Simulation summary

[HSEsol] InPS₄ [I4̄, no. 82]: calculated minimum direct energy gap = 3.63 eV [experiment: band gap 3.44 eV]
[rev-vdW-DF2] silver orthoperiodate (Ag₅IO₆) [R3̄c, no. 167]: E_form = -0.24 eV/atom
[B3LYP] intermetallic CaBi₂ [Cmcm, no. 63]: cell parameter a = 4.846 Å, lattice parameter b = 18.136 Å, length of lattice vector c = 4.521 Å [experiment: a = 4.696, b = 17.081, c = 4.611 Å (orthorhombic ZrSi2 type, 300 K, powder XRD, on the paper's own axes)]
[r²SCAN0] lanthanum zirconate (La₂Zr₂O₇) [Fd3̄m, no. 227]: orientation-averaged shear modulus G = 95.7 GPa, aggregate Young's modulus = 244 GPa, ν_iso = 0.273, stiffness matrix element C11 = 298 GPa, stiffness matrix element C12 = 120 GPa, stiffness matrix element C13 = 120 GPa [experiment: shear modulus 94.2 GPa (pyrochlore, ceramic, 298 K, fully dense value, ultrasonic pulse-echo), Young's modulus 236.2 GPa (polycrystal, 95.5% dense, pulse-echo), Poisson's ratio 0.28]
[HSE06] scandium chromium oxide (Sc₃CrO₆) [R3̄, no. 148]: average volume per atom = 11.3 Å^3/atom
[PBEsol, at 300 K with vibrations, on the crystal relaxed again in that] rutile-type manganese(II) fluoride: average volume per atom = 13.0 Å^3/atom [experiment: volume 13.11 Å³/atom (diffraction)]
[optB88-vdW] bismuth oxyselenide (Bi₂O₂Se) [I4/mmm, no. 139]: calculated electronic band gap = 0.42 eV
[rev-vdW-DF2] CsBa2SnS4Cl [P21/c]: average volume per atom = 30.7 Å^3/atom [experiment: volume 30.44 Å³/atom (153 K, diffraction)]
[RPBE] Heusler Pd₂ZrSn: E_form = -0.70 eV/atom
[LDA] H-phase Ti₂CS: orientation-averaged shear modulus G = 153 GPa, aggregate Young's modulus = 369 GPa, ν_iso = 0.206, stiffness matrix element C11 = 376 GPa, stiffness matrix element C12 = 113 GPa, stiffness matrix element C13 = 126 GPa [experiment: shear modulus 129 GPa (polycrystal, sound velocity), Young's modulus 316 GPa (polycrystal), Poisson's ratio 0.16 (211 MAX phase)]
[r²SCAN] θ-Fe₄Al₁₃ (remark: in its own antiferromagnetic order): net magnetization = 0.00 Bohr magnetons per atom
[HSE06+D3] KCu4AsS4 [P21]: cell parameter a = 6.455 Å, lattice parameter b = 6.279 Å, length of lattice vector c = 9.365 Å, beta = 102.73 degrees
[r²SCANh] BaHo2ZnO5 [Pnma]: average volume per atom = 13.5 Å^3/atom [experiment: volume 13.85 Å³/atom (diffraction)]
[r²SCAN+rVV10, corrected for spin-orbit coupling] FeSi-type rhenium monosilicide: E_form = -0.26 eV/atom [experiment: formation enthalpy -42.6 kJ/mol, or -0.221 eV/atom (298 K)]
[PBE] manganese bismuth telluride (Bi₂MnTe₄) [R3̄m, no. 166]: orientation-averaged shear modulus G = 9.86 GPa, aggregate Young's modulus = 24.1 GPa, ν_iso = 0.223, stiffness matrix element C11 = 53.4 GPa, stiffness matrix element C12 = 16.5 GPa, stiffness matrix element C13 = 6.3 GPa
[RPBE] Na [Im-3m]: stiffness matrix element C33 = 8.0 GPa, stiffness matrix element C44 = 5.7 GPa, stiffness matrix element C66 = 5.7 GPa [experiment: C44 4.3 GPa]
[PBE] copper aluminate (CuAl₂O₄) [Fd3̄m, no. 227]: net magnetization = 0.14 Bohr magnetons per atom
[B3LYP] AgPd(IO₃)₃ [P1̄, no. 2] (remark: it relaxed far from the starting structure): E_form = -0.22 eV/atom
[r²SCAN] beryllonite (sodium beryllium phosphate) [P2₁/c, no. 14]: E_form = -2.67 eV/atom
[RPBE] lithium zinc phosphate (LiZnPO₄) [Cc, no. 9]: cell parameter a = 17.731 Å, lattice parameter b = 10.027 Å, length of lattice vector c = 17.635 Å, beta = 110.95 degrees
[RPA] CsCl-type rhodium aluminide, on the r2SCAN structure: E_form = -1.10 eV/atom [experiment: formation enthalpy -212.7 kJ/mol, or -1.102 eV/atom (powder, direct synthesis calorimetry)]
[r²SCAN0] cesium terbium cadmium selenide (CsTbCdSe₃) [Cmcm, no. 63]: E_form = -1.71 eV/atom
[OFR2] intermetallic RhGa₃ [P4₂/mnm, no. 136]: average volume per atom = 17.0 Å^3/atom [experiment: RhGa3 (Cmc21): volume 15.56 Å³/atom (diffraction)]
[HSEsol] corundum-type vanadium sesquioxide [R3̄c, no. 167]: calculated minimum direct energy gap = 1.94 eV [experiment: V2O3 (monoclinic, C2/c): optical gap 0.66 eV (low-temperature insulating phase)]